We ran rev-vdW-DF2 on NiSO (R3m, No. 160) and found that its mean atomic volume is 13.2 Å^3/atom.
We ran DFT (PBEsol) on RuSi2 (Fm-3m) and found that its lattice constant a is 5.627 Å, its density is 5.863 g/cm³, its average nearest-neighbor distance ⟨d_NN⟩ is 2.436 Å and its average distance d_avg from Ru to the 8 nearest atoms is 2.436 Å.
When PbCdSeTe (R3m, No. 160) is calculated with DFT (PBEsol), the lattice constant a is 4.272 Å and the cell parameter along the c axis is 20.82 Å.
We ran r2SCAN meta-GGA on a CsCl-type TlI(110) slab (Pm-3m, No. 221) (14.9 Å thick layer) and found that its E_vac − E_VBM is 5.74 eV. Experimentally, TlI (Cmcm) has an ionisation energy of 5.6 eV (p-type).
When neutral antisite Pt on the Sb sublattice in MnPtSb (F-43m, No. 216) (supercell size: 24 atoms) is calculated with r2SCAN meta-GGA, the density of states within about 0.4 eV of the Fermi energy is 0.338 states/eV per atom, the spin polarization ratio near the Fermi energy is 16.08 %, the total magnetic moment per cell is 33.27 μ_B and the largest atomic spin magnetic moment is 4.135 μ_B.
We ran DFT (PBEsol) on InAlGa2O6 (R3, No. 146) and found that its electron effective mass is 0.24 m0.
When the (110) surface of BN (F-43m) (3.8 Å film) is calculated with PW91, the E_vac − E_VBM is 6.29 eV.
When La2CuAl7 (P4mm, No. 99) is calculated with r2SCAN meta-GGA, the density of states within about 0.4 eV of the Fermi energy is 0.345 states/eV per atom.
When a Sb-on-Nb substitution (site 4 of 4) in Nb4Se7Te (P3m1, No. 156) (1 out of 12) is calculated with DFT (PBE), the density of states within about 0.4 eV of the Fermi energy is 0.680 states/eV per atom.
When the (110) surface of Hf3TiC2N2 (P4mm) (6.8 Å film) is calculated with vdW-DF-C09 (remark: doubtful: it includes the strain energy of another functional's geometry), the surface formation energy is 2.02 J/m2.
We ran r2SCAN+D3(BJ) on Ga2TeSe (P-6m2, No. 187) and found that its E_form is -0.52 eV/atom.
When a Cs2ZrPAs(010) slab (Immm, No. 71) (10.7 Å thick layer) is calculated with DFT-LDA, the work function is 3.11 eV.
When a CsYHgSe3(110) slab (Cmcm, No. 63) (8.1 Å thick layer) is calculated with DFT (PBEsol), the surface formation energy is 0.35 J/m2.
We ran HSE06@PBE on the (100) surface of B3Al2As5 (C2) (12.4 Å film) and found that its calculated direct gap E_g,dir is 1.467 eV.
When a Nb2AsP(010) slab (Imm2, No. 44) (6.8 Å thick layer) is calculated with DFT (PBE) (remark: doubtful: it includes the strain energy of another functional's geometry), the surface formation energy is 2.38 J/m2.
We ran DFT-LDA on a TiBrCl(100) slab (P4/nmm, No. 129) (11.0 Å thick layer) and found that its electron affinity χ is 3.99 eV.
We ran r2SCAN meta-GGA on a Si-on-As substitution in cubic AlAs (1 out of 27) and found that its substitution energy E_sub is 2.56 eV.
When the (101) surface of CuO (P42/mmc) (10.3 Å film) is calculated with PBE+D3(BJ) (remark: doubtful: it includes the strain energy of another functional's geometry), the surface formation energy is 0.98 J/m2.
We ran DFT (PBE) on Ca2NF (R-3m, No. 166) and found that its lattice constant a is 3.539 Å, its cell parameter along the c axis is 17.44 Å, its density is 2.980 g/cm³, its average nearest-neighbor distance ⟨d_NN⟩ is 2.455 Å and its minimum interatomic distance is 2.398 Å.
When Sb2SeTe2 (R-3m, No. 166) is calculated with PBE+D3(BJ), the mean atomic volume is 29.6 Å^3/atom.
We ran DFT (PBEsol) on an Al-on-Cd substitution in CaCd2P2 (P-3m1, No. 164) (1 out of 12) and found that its lattice constant a is 4.269 Å, its cell parameter along the c axis is 6.851 Å, its mean dopant-site bond length (CN = 7) is 2.742 Å and its volumetric strain based on volume per atom is -0.264 %.
When cadmium thiogallate (CdGa2S4) is calculated with PET-OMAD-S (machine-learned potential), the mean atomic volume is 22.2 Å^3/atom. In the lab, it shows a volume of 22.37 Å³/atom (diffraction).
When Co3Ge2 (P-6m2) is calculated with r2SCAN+rVV10 (remark: doubtful: it includes the strain energy of another functional's geometry), the E_form is 0.00 eV/atom.
We ran MACE-MPA-0+D3(BJ) (machine-learned potential) on YScIn2N4 (C2/m, No. 12) and found that its mean atomic volume is 12.7 Å^3/atom.
We ran DFT (PBE) on a HfZrAs4(100) slab (Pmn21, No. 31) (3.6 Å thick layer) and found that its density of states within about 0.2 eV of the Fermi energy is 0.237 states/eV per atom.
When Sb substituting for Ti in TiMoS4 (P-6m2) (1 in 4) is calculated with PBE+D3(BJ), the density of states within about 0.4 eV of the Fermi energy is 0.262 states/eV per atom.
We ran DFT (PBE) on a zinc blende CdO(110) slab (9.1 Å thick layer) and found that its electron affinity χ is 5.12 eV.
When a TaVO5(010) slab (P21/m, No. 11) (5.6 Å thick layer) is calculated with DFT (PBE) (remark: doubtful: the cells may differ in a second way, such as a distortion that only some of them made, so their differences needn't come from the stated change), the electron affinity χ is 4.85 eV.
When neutral antisite Se on the Te sublattice in a sheet of PbSnSe2Te (35-atom cell, chemical potentials of the pure elements) is calculated with DFT (PBE), the defect formation energy is -0.44 eV.
We ran DFT (PBE) on InAlAsSb (R3m, No. 160) and found that its E_form is -0.24 eV/atom.
We ran DFT (PBE) on the (100) surface of RuCuAl4 (P21/m) (8.2 Å film) (remark: doubtful: it includes the strain energy of another functional's geometry) and found that its surface formation energy is 1.54 J/m2.
When RuCoSi2 (P21, No. 4) is calculated with DFT-LDA (remark: doubtful: it includes the strain energy of another functional's geometry), the E_form is -0.67 eV/atom.